Calculations on Sc6Sn2N (space group Fm-3m, no. 225) with HSE06 hybrid DFT yield a volume per atom of 20.0 A^3/atom.
With WC, we obtain for Y2NbVO8 (space group I-4) (remark: doubtful) a hole effective mass (harmonic mean over directions) of 1.908 m_0.
With AM05, we obtain for spinel zinc gallate (space group Fd-3m, no. 227) a volume per atom of 10.5 A^3/atom.
With PET-OMat-S (machine-learned potential), we obtain for CaMgAgLa (space group F-43m) a longitudinal sound speed in the polycrystalline material of 3.522 km/s, a polycrystalline transverse sound velocity of 1.862 km/s and an elastic Debye temperature θD of 202.3 K.
Calculations on tetragonal KN3 (space group I4/mcm) with PET-MAD-S 1.6 (machine-learned potential) yield a volume per atom of 16.4 A^3/atom. When KN3 (I4/mcm) is measured, the volume is 16.62 Å³/atom (diffraction).
With DFT-LDA, we obtain for Ti4Pt (space group R-3m) a near-Fermi-level density of states (DOS, window half-width ≈ 0.2 eV) of 1.400 states/eV per atom.
With M08-SO, we obtain for AlGa2NAs2 (space group Imm2, no. 44) (under uniaxial strain of +0.75% in the [100] direction) a theoretical Eg (direct) of 2.621 eV.
Calculations on BaPbTi2O6 (space group Pmm2, no. 25) with r2SCAN meta-GGA yield a volume per atom of 12.9 A^3/atom.